DFT results

With DFT-PBEsol, we obtain for a Zr-on-Ta substitution in anti-CdI2-type ditantalum carbide (1 in every 18 substituted) a ΔE_sub of 0.2 eV.
Calculations on the monoclinic Pd₂Au₂Cu(110) surface (C2/m) (slab thickness = 14.1 Å) with optB88-vdW yield a vacuum work function of 5.2 eV.
With DFT-HSE06, we obtain for a (10-11) film of RuRh (about 9 Å thick ({20-21} on the underlying hexagonal axes), with Ni for the outermost Rh) an electronic density of states near the Fermi level (within about 0.2 eV) of 0.792 states/eV per atom.
Calculations on FeCo2Ni (P4mm) with MEAM (force field) yield an elastic constant C44 of 88.35 GPa, a νH of 0.329, a polycrystalline longitudinal sound velocity of 5.864 km s⁻¹, a transverse sound velocity vt of the polycrystalline aggregate of 2.962 km s⁻¹ and an elastic Debye temperature θD of 441.1 K.
With PET-MAD-S 1.6 (machine-learned potential), we obtain for neutral N at an interstitial site in orthorhombic Sc₅BiTe₄ (Immm) (relative to the pure elements, supercell of 30 atoms) a ΔEf of -1.8 eV.
With PET-OMat-S (machine-learned potential), we obtain for the tetragonal Hf₂CuIn(100) surface (I4/mmm) (slab thickness = 6.6 Å) a surface formation energy of 1.5 J/m2.
Calculations on the orthorhombic CdHg₂Se₂Te(100) surface (Cmc2₁) (slab thickness = 13.2 Å) with HISS (remark: doubtful: it includes the strain energy of another functional's geometry) yield a surface formation energy of 0.2 J/m2.
With HSE12, we obtain for the monoclinic Cu₂ZnSiO₄(010) surface (C2/m) (slab thickness = 7.0 Å) an IP of 5.8 eV.
Calculations on the tetragonal Ti₂NbZn₃(110) surface (P4/mmm) (slab thickness = 4.0 Å) with PET-MAD-S 1.6 (machine-learned potential) yield a surface formation energy of 2.0 J/m2.
With WC, we obtain for a Sn-on-In substitution (next to 2 As and 2 P) in orthorhombic ordered In₀.₂₅Ga₀.₇₅P₀.₅As₀.₅ (Pmm2) (1 in every 4 substituted) (remark: doubtful: it includes the strain energy of another functional's geometry) a ΔE_sub of 1.0 eV.
Calculations on a (110) film of SnAs (about 12 Å thick, with Ge for the outermost Sn) with DFT-PBEsol yield a nearest-neighbor distance averaged over all atoms of 2.685 Å, a vertical distance between the top and bottom atoms of 9.970 Å and a first-neighbor distance from a substitutional site to the film's host atoms of 2.583 Å.
Calculations on the (11-20) surface of MgHg2ZnS4 (R3m) (8.0 Å film) with DFT-HSE06 yield a calculated bandgap energy of 2.5 eV.
Calculations on the tetragonal AgAl₈(001) surface (I4/mmm) (slab thickness = 8.0 Å) with TM yield a vacuum work function of 4.4 eV.
Calculations on the MAX-phase Mo₂GaC(101̄0) surface (slab thickness = 10.5 Å) with DFT-PBEsol yield an electronic density of states near the Fermi level (within about 0.2 eV) of 0.855 states/eV per atom.
With HISS+SOC, we obtain for the tetragonal Ca₄BiTe₂Br(100) surface (I4/mmm) (slab thickness = 12.5 Å) a calculated direct gap Eg,dir of 1.809 eV.
Calculations on trigonal CaZn₂P₂ (P3̄m1) with DFT-PBEsol yield an average volume per atom of 19 Å3/atom. Measurements on it find a volume of 19.31 Å³/atom (diffraction).
Calculations on the tetragonal TaRhAl₂(110) surface (P4/mmm) (slab thickness = 12.4 Å) with HSEsol yield a vacuum work function of 4.5 eV.
Calculations on a neutral In vacancy defect (site 3 of 5) in tetragonal Sr₂In₇Ge (P4̄m2) (relative to the pure elements, supercell of 30 atoms) with SG4 (remark: doubtful: it includes the strain energy of another functional's geometry) yield a ΔEf of 0.1 eV.
With DFT-r2SCAN, we obtain for a Nb-on-vanadium substitution in orthorhombic VPd₄Cu₃ (Pmma) (1 in every 4 substituted) (remark: doubtful: the cells may be in different spin or electronic states, so their differences needn't come from the stated change) a ΔE_sub of -1.0 eV.
With DFT-r2SCAN, we obtain for the trigonal LaYCu₂Si₂(112̄0) surface (P3̄m1) (slab thickness = 8.3 Å) a nearest-neighbor distance averaged over all atoms of 2.554 Å, a slab thickness d between the centres of the outermost atoms of 6.207 Å and a minimum distance between any two atoms of 2.345 Å.
With PBEsol+DMFT, we obtain for monoclinic Ti₄Co₃Pt (C2/m) a maximum PM-phase persistent d-shell moment of 0.421 Bohr magnetons, a maximum short-time (τ = 0) d-shell moment of 1.631 Bohr magnetons and a quasiparticle mass enhancement factor m*/mb of 1.474.
Calculations on a neutral Y-on-Pt antisite (next to 4 Mg and 8 Pt) in MgYPt6 (P4/mmm) (32-atom cell, from the pure elements) with PET-OMat-S (machine-learned potential) yield a ΔEf of -1.3 eV.
Calculations on orthorhombic Mg₂AgPd₃Zn₂ (Fmmm) with DFT-PBEsol yield an avg. distance from Pd to its 12 NNs of 2.771 Å.
With DFT-HSE06, we obtain for trigonal ordered Ba₀.₅Sr₀.₅CuSi (P3̄m1) an electronic density of states near the Fermi level (within about 0.2 eV) of 0.515 states/eV per atom.
With DFT-HSE06, we obtain for the (110) surface of Zr4CoPt (P4/mcc) (9.1 Å film) a vacuum work function of 3.3 eV.
Calculations on the (100) surface of RbKSb2S4 (C2) (15.2 Å film) with DFT-PBEsol yield a surface formation energy of 0.2 J/m2.
With DFT-r2SCAN, we obtain for the (11-20) surface of layered LiRhO2 (R-3m) (6.1 Å film) an electron affinity of 4.3 eV.
With r2SCAN+D3(BJ), we obtain for a nanosheet of trigonal Y₂CI₂ (P3̄m1) (1L nanosheet) a direction-averaged hole mass mh (harmonic mean) of 0.379 m_e.
With DFT-HSE06, we obtain for the hexagonal Fe₆SiGe₂(101̄0) surface (P6̄2m) (slab thickness = 5.6 Å) a vacuum work function of 4.6 eV.
Calculations on As substituting for Al (11-fold site) in delta-Al3Ni2 (P-3m1) (1 in 18) with PBEsol+DMFT yield a maximum PM-phase persistent d-shell moment of 0.030 Bohr magnetons and a maximum short-time (τ = 0) d-shell moment of 0.946 Bohr magnetons.
Calculations on the orthorhombic ScRh₆Ga₅(010) surface (Cmmm) (slab thickness = 6.4 Å) with DFT-r2SCAN yield an electronic density of states near the Fermi level (within about 0.2 eV) of 0.508 states/eV per atom.
With GW (G0W0@HSE06), we obtain for monoclinic ordered Sn₀.₅Si₀.₂₅Ge₀.₂₅N (Cm) a calculated bandgap energy of 1.5 eV.